DFT results

crystal & space group & method & result & lab value \\
\hline
L21 AlNbNi$_{2}$ & - & DFT-HSE06 & magnetic moment per atom 0.0 μ_B/atom & - \\
Sm4GaSbS9 & Aea2 & DFT (LDA) & atomic volume 21 Å³ per atom & volume 22.52 Å³/atom (293 K, diffraction) \\